DFT results

1. Ti5Ru6Sb3 [R3m]: r2SCAN bulk modulus 189 GPa
2. Cu2HgSiO4 [Pmn2_1], (010) face: r2SCAN work function 4.8 eV
3. Ba2IrO4 [C2/c]: r2SCAN (remark: the magnetic order is undecided) site magnetic moment (max.) 0.17 Bohr magnetons, volume magnetization μ0M 0.03 T, unsigned degree of spin polarisation at EF 91 %, magnetic energy difference ΔE = E_other − EFM (lowest-energy other order) 4 meV per magnetic atom; vs observed: Ba2IrO4 (I4/mmm): ordered moment 0.34 μB (for Ir, muon spin rotation)
4. NaGe2N3 [Cmc2_1]: r2SCAN density 4.76 g/cm³, ΔE vs. competing phases -124 meV atom⁻¹, cohesive energy Ec 4.19 eV per atom
5. L21 Fe2TaGa: r2SCAN site magnetic moment (max.) 1.99 Bohr magnetons, volume magnetization μ0M 0.00 T, unsigned degree of spin polarisation at EF 0.00 %, magnetic energy difference ΔE = E_other − EFM (lowest-energy other order) -14 meV per magnetic atom
6. Rb3Sc8S12 [P-3m1]: r2SCAN+rVV10 shear modulus G 36 GPa, Young's modulus of elasticity 90 GPa
7. TbNi3GaB [P6/mmm], point defect C_i: r2SCAN (remark: 4f moments left out) change in total magnetization of the cell upon insertion of one C atom 0.00 Bohr magnetons
8. Ga2SeS [C2/c]: HSE06 enthalpy of formation -0.5 eV per atom
9. Sc2Te2Se [P6_3/mmc]: r2SCAN enthalpy of formation -1.5 eV per atom
10. CuAl2PN4 [I-42m], (110) face: r2SCAN E_surf 2.3 J/m²
11. LaCuMo2O8 [C2]: r2SCAN magnetization M 0.0 μB/atom
12. Li3Ru2IrAl6 [P-3m1]: r2SCAN shear modulus G 66 GPa, Young's modulus of elasticity 172 GPa
13. Ho4Se [Pbcm]: r2SCAN density 8.60 g/cm³
14. AlB11C3N10 [Aem2]: r2SCAN calculated electronic band gap 1.5 eV
15. PrRhSi [P4/nmm]: r2SCAN enthalpy of formation -1.0 eV per atom
16. LiMg4PdF12 [P2_12_12]: PBEsol enthalpy of formation -2.9 eV per atom